Computed values

## wurtzite AlAs in P63mc, P substituting for As, 1 in 24
r²SCAN results
substitution energy: -0.20 eV

## TiSe2, Bi substituting for Ti in a sheet, 14.3% Bi
r²SCAN+rVV10 results
density of states within about 0.4 eV of the Fermi energy: 0.175 states/eV per atom

## orthorhombic GeSiO4 (100) in Pmn21, 5.6 Å film
SevenNet-0+D3(BJ) (machine-learned potential) results
surface energy: 1.10 J/m2

## monoclinic gallium(III) sulfide (010), 12.6 Å film
LDA results
ionisation energy: 6.56 eV

## hexagonal Fe4ZrHf in P-6m2
PET-OMat-S (machine-learned potential) results
average volume per atom: 14.2 Å3/atom

## ScCl3 in R-3, sheet, 1 layer
LDA results
ionisation energy: 8.25 eV

## pyrite-type nickel disulfide (001), 11.0 Å film
GGA-PBE results
calculated energy band gap: 0.00 eV
experiment: bulk NiS2 (pyrite, Pa-3): band gap 0.3 eV

## γ′-AlCu3 (001), 13.7 Å film
LDA results
calculated energy band gap: 0.00 eV

## monoclinic MoWTe4 in C2/m, free-standing 2D crystal, 1 layer
rev-vdW-DF2 results
mean nearest-neighbour (NN) spacing: 2.730 Å
vertical distance between the top and bottom atoms: 3.635 Å
cell parameter a: 3.532 Å
lattice parameter b: 6.119 Å

## orthorhombic VTiO4 (100) in Cmmm, 9.7 Å film
GGA-PBE results
density of states within about 0.2 eV of the Fermi energy: 0.322 states/eV per atom
spin polarisation in the vicinity of the Fermi level: 97.90 %
highest spin magnetic moment among all atomic sites: 0.971 μ_B

## pyrite-type palladium diselenide (100), 9.5 Å film
r²SCAN results
surface energy: 0.26 J/m2

## monoclinic Ga2In4TeSe5 in Cm, free-standing 2D crystal, 1 layer
r²SCAN+D3(BJ) results
mean nearest-neighbour (NN) spacing: 2.582 Å
vertical distance between the top and bottom atoms: 5.437 Å
cell parameter a: 3.977 Å
lattice parameter b: 20.63 Å

## orthorhombic germanium monosulfide in Pnma, free-standing 2D crystal, 4 layers
LDA results
calculated energy band gap: 1.26 eV
experiment: GeS (Pnma): band gap 1.6 eV (nanostructure, 60 layers, absorption edge)

## NbSiC2 in P3m1, Bi substituting for Si (site 2 of 3), 16.7% Bi
GGA-PBE results
avg. dopant–NN distance (4 neighbors): 2.510 Å
ΔV_atom/V_atom: 9.180 %

## In2AlPAs2 in Cm, (010) surface, 6.3 Å film
RPBE+D3 results
electron affinity (EA): 4.45 eV

## α-tin (001), 6.6 Å film, hydrogen-capped
GGA-PBE results
ionisation energy: 5.07 eV

## RuOCl2 in Immm
PBE+D3(BJ) results
remark: doubtful
density of states within about 0.2 eV of the Fermi energy: 0.253 states/eV per atom

## cubic diiridium phosphide in Fm-3m
GGA-PBEsol results
density of states within about 0.4 eV of the Fermi energy: 0.344 states/eV per atom

## monoclinic In5AlPAs5 in Pm
PET-MAD-S 1.6 (machine-learned potential) results
modulus of rigidity (Hill average): 27.56 GPa
VRH-averaged elastic modulus E: 71.53 GPa
frequency of the highest optical mode at Γ in the computed cell: 357.1 cm⁻¹
excess enthalpy over a mechanical mixture of Pm In6PAs5 and Pm Al6PAs5: 12.77 meV/atom
Poisson's ratio νH in the Hill approximation: 0.298
Vickers hardness predicted by an empirical model: 4.162 GPa

## hexagonal tantalum nitride in P-62m, neutral interstitial oxygen (O_{i}), 36-atom cell
GGA-PBE results
density of states within about 0.4 eV of the Fermi energy: 0.103 states/eV per atom

## Hf2CN in P-3m1, (10-10) surface, 11.0 Å film
r²SCAN+SOC results
workfunction: 3.45 eV

## Ge3Si3N8 in P-6, neutral O interstitial, 28-atom cell
HSE06@PBE results
calculated max. energy gap near EF: 4.666 eV
calculated ε(lowest unoccupied) − ε(highest occupied): 4.666 eV

## monoclinic Ga3Al2As5 in Cm, tin dopant on an aluminum site (SnAl) (site 2 of 2), 1 in 6
GGA-PBEsol results
remark: doubtful: it includes the strain energy of another functional's geometry
substitution energy: 1.46 eV

## trigonal GaScYN3 in P3m1, neutral interstitial nitrogen (N_{i}), under -3% of biaxial strain in the (0001) plane, 24-atom cell
GGA-PBEsol results
calculated ε(lowest unoccupied) − ε(highest occupied): 0.000 eV